Calculated properties

crystal	space group	case	experiment	functional	remark	result
WMo2Si2C5	P3m1	-	-	SevenNet-l3i5 (machine-learned potential)	-	heat of formation 0.27 eV atom⁻¹
GaCo2Ir2Cr2Si	P-4m2	-	-	LDA	-	speed of sound (longitudinal, polycrystalline) 5.431 km/s; polycrystalline transverse sound velocity 2.396 km/s; θD from the mean sound velocity 351.2 K
Fe2Al3Sn	Fd-3m	-	-	SevenNet-l3i5 (machine-learned potential)	-	bulk modulus B0 104 GPa
CsRbIn2Br4	C2	C2 order with 67% unlike pairs	-	PET-MAD-S 1.6 (machine-learned potential)	-	total energy with respect to the C2 configuration with 100% unlike-atom pairs -2.516 meV/atom
NiPt4Co5	P3m1	-	-	PBEsol	doubtful	density of electronic states g(E) within roughly 0.2 eV on either side of the Fermi level 0.942 states/eV per atom; spin polarization ratio near the Fermi energy -61.16 %
CoFe6Si	P4/mmm	-	-	OFR2	-	density of electronic states g(E) within roughly 0.2 eV on either side of the Fermi level 0.730 states/eV per atom; spin polarization ratio near the Fermi energy -23.96 %; highest spin moment of any atom 2.402 Bohr magnetons
Ni3Sn	Fm-3m	-	volume 13.37 Å³/atom (diffraction)	SevenNet-l3i5 (machine-learned potential)	-	cell volume per atom 13.0 Å³ per atom
Bi4AuFe	P2/m	-	-	optB88-vdW	-	density of electronic states g(E) within roughly 0.2 eV on either side of the Fermi level 0.554 states/eV per atom; spin polarization ratio near the Fermi energy -8.46 %; highest spin moment of any atom 1.674 Bohr magnetons